- NaLaOSe (R3m): HSE06@PBE computed electronic band gap 3.00 eV
- Ir1 O2, (100) slab, roughly 11 angstroms thick: DFT-PBE electronic density of states near the Fermi level (within about 0.2 eV) 0.837 states/eV per atom
- Co1 Ge1 Mg1 O4 (Imma, No. 74), Sn_Ge center, substitution level 1/4: DFT-HSE06 (remark: doubtful) computed largest energy gap near the Fermi level 3.133 eV
- Ge1 Si1 (R-3m, No. 166), Sn_Ge center (next to 4 Ge), substitution level 1/16: PBE0@PBE computed largest energy gap near the Fermi level 1.450 eV, computed HOMO-LUMO energy gap ΔEHL 1.450 eV [lab value: Si0.5Ge0.5 (alloy, amorphous): optical gap 1.45 eV (film, hydrogenated a-Si,Ge:H, about 50 at.% Ge, glow discharge, Tauc plot)]
- Ge3 N4 (I-43d, No. 220), V_Ge (q = 0) center, Ge-rich environment, 28 atoms per supercell: DFT-PBE E_form 7.50 eV
- TiTaSi4 (F222), neutral Ti vacancy, 36-atom cell: DFT-PBE electronic density of states near the Fermi level (within about 0.4 eV) 0.301 states/eV per atom
- Ag2CuAl (Cm), (010) surface, 4.4 Å film: DFT (LDA) (remark: doubtful: it includes the strain energy of another functional's geometry) surface formation energy 1.77 J m⁻²
- sinoite (Si2N2O), Ga_Si center, substitution level 1/12: DFT-PBE energy of substitution 4.10 eV
- C1 Si3 (P3m1, No. 156): DFT-PBE electronic density of states near the Fermi level (within about 0.4 eV) 0.200 states/eV per atom
- Al2 As1 Sb1 (P3m1, No. 156): SevenNet-0+D3(BJ) (machine-learned potential) atomic volume 25.7 Å³ per atom
- WZ InP: PET-OMAD-S (machine-learned potential) atomic volume 25.4 Å³ per atom [lab value: InP (F-43m): volume 25.27 Å³/atom (diffraction)]
- Ge2 Sb6 Se6 Sn1 Te6, 2D sheet: DFT-PBE (remark: doubtful) electron affinity χ 4.64 eV
- Sc2 Se1 Te2 (R-3m, No. 166), 2D sheet, 2 layers thick: DFT (LDA) work function Φ 5.36 eV
- PtCuSn2, (10-10) film, about 11 Å thick, with Si for the outermost Sn: DFT-PBE work function Φ 4.68 eV
- gamma-CuI (F-43m), (110) surface, 6.3 Å film: DFT-PBEsol computed min. direct gap 1.397 eV [lab value: bulk CuI (F-43m): band gap 2.95 eV (298 K)]
- Bi2V2O7Cl (P1), far pair: DFT-PBEsol net magnetic moment of the simulation cell (spin only) 2 μB, highest spin magnetic moment among all atomic sites 0.618 μB, pairwise interaction energy ΔE_int (positive = repulsive) -0.408 eV